Calculations on KNb2S4 (Imm2) (wavelength: 1240, thickness: 10) with DFT-r2SCAN yield a lowest principal plasma energy of 0.17 eV, an Ep,mid/Ep,max of the three principal plasma energies of 0.97, a spectral width of the transparent region above the lowest plasmon frequency of 1.23 eV, a R(1240 nm) of 9 %, a −ε1/ε2 at 1240 nm of 0.00 and a CIELAB lightness of 61.
Calculations on Ni4Zr3Si4 (Immm, no. 71) with Meep, on r2SCAN yield an image contrast of the mask's dense lines of 94.3 % and a best focus (BF) difference between two pitches on the photomask of 6.6 nm.
With DFT-r2SCAN, we obtain for Cd3ZnO4 (Pmn21) a phononic thermal conductivity κph parallel to the crystallographic a axis at 300 K from the BTE at the r2SCAN level of 6.54 W/m·K, a b-axis κl at T = 300 K obtained by solving the BTE with the r²SCAN functional of 5.63 W/m·K, a κL,c(300 K) from DFT (r2SCAN) + phonon BTE of 8.20 W/m·K, a mean free path above which phonons carry half of the heat at 300 K (Boltzmann transport, r²SCAN) of 27.2 nm, a lattice contribution to the thermal conductivity at 300 K (directional average, single isotope per element, r2SCAN + BTE) of 6.98 W/m·K and a Γ_4ph/Γ_total of heat-carrying phonons at 300 K (r2SCAN, BTE) of 15.0 %.
With first-order quasi-harmonic phonons in HSE06 (with r2SCAN's k-mesh correction), we obtain for Zn2SrO3 (Immm, no. 71) an absolute ratio of negative- to positive-Grüneisen mode contributions to thermal expansion at 300 K (HSE06) of 0.00 %, a lattice thermal expansion coefficient (1/a)(da/dT) at 300 K using HSE06 of 17.7 ppm/K, a b-axis CTE (HSE06, 300 K) of 31.3 ppm/K, a HSE06 linear thermal expansivity parallel to c at T = 300 K of -4.3 ppm/K, a lowest principal CTE at 300 K (HSE06) of -4.3 ppm/K and a highest linear CTE in any direction at 300 K from HSE06 of 31.3 ppm/K.
Calculations on ZnNi6Sb (P-6m2, no. 187) with DFT-r2SCAN yield a √⟨v_F²⟩ of 2.42 10⁵ m/s, a plasma frequency along the a axis of 2.41 eV, a b-axis plasma frequency of 2.41 eV and a plasma frequency for light polarized along c of 3.51 eV.
Calculations on Nb2Sr6O11 (P1, no. 1) with G0W0@r2SCAN, with spin-orbit coupling where it matters, averaged at 300 K, over all directions yield an average electron effective mass me* from G0W0 of 1.11 m_0.
Calculations on In5IrSr (P4/mmm, no. 123) with DFT-r2SCAN yield a bulk modulus K of 63 GPa.
In the lab, LaSb3O9 (P21/m) shows a volume of 13.25 Å³/atom (293 K, diffraction). Calculations on LaSb3O9 (Cmcm, no. 63) with r2SCAN+D4 yield a volume per atom of 13.2 Å³/atom.